DFT results

DFT-PBEsol gives HfTiB2 in No. 26 an a-axis length of 3.122 angstrom, a unit-cell edge length b of 4.737 angstrom, a c of 6.281 angstrom, a volumetric mass density of 8.866 g/cc, a mean NN distance of 2.117 angstrom and a distance from hafnium to the closest atom in its first coordination shell of 2.446 angstrom.
DFT-PBE predicts that rock salt sodium bromide (+2.4% equibiaxial strain in (001)) (remark: without LO-TO splitting) has a maximum zone-center phonon frequency (no LO-TO splitting) of 142 1/cm. Experiment gives NaBr (Fm-3m) a highest zone-centre phonon of 135 cm⁻¹ (film, far-infrared transmission).
PBE+U gives Na2Li4MnO5 in No. 107 an a-axis length of 7.337 angstrom and a c of 4.883 angstrom.
DFT-PBE predicts that Zr7C3N4 in No. 12 (+1.6% equibiaxial strain in (001)) has a maximum first-shell N–neighbour separation r_max of 2.384 angstrom and a relative change in the (001) interplanar spacing of -0.881 %.
MACE-MPA-0 (machine-learned potential) predicts that Ni3Cu3Sn2 in No. 6 (uniaxial strain ε = -2% along [001]) has an E_strained − E_unstrained of 2.469 meV atom⁻¹ and a uniaxial stress (tension positive) of -3.082 GPa.
DFT-PBEsol gives InGa2AlO6 in R3 (-3% uniaxial strain along [1-100]) a volume of 10.0 Å^3/atom.
DFT-PBEsol gives AlIn2GaAs2Bi2 in No. 25 (constrained to the AlIn2GaAs2Sb2 lattice) a mean NN distance of 2.569 angstrom and a mean bond length between the Bi site and its 4 nearest neighbours of 2.738 angstrom.
PBE+SOC predicts that HfSiC2 in P63mc (+1.5% biaxial strain in the (10-10) plane) has a calculated lowest direct band-gap energy E_dir of 0.955 eV.
DFT-PBE predicts that wurtzite InSb in P63mc (+3% biaxial strain in the (11-20) plane) has a lowest zone-center optical phonon frequency (negative if imaginary) of 32.45 1/cm.
DFT-PBE gives AgCuCl2 in No. 156 (at a pressure of 6 GPa) (remark: without LO-TO splitting) a maximum zone-center phonon frequency (no LO-TO splitting) of 317 1/cm.
DFT (LDA) predicts that In2TeSe in No. 156 has a ΔHf of -0.37 eV per atom.
PBE+D3(BJ) predicts that Sn2S2SeTe in P3m1 has a density of states N(E) averaged over approximately EF ± 0.2 eV of 0.274 states/eV per atom.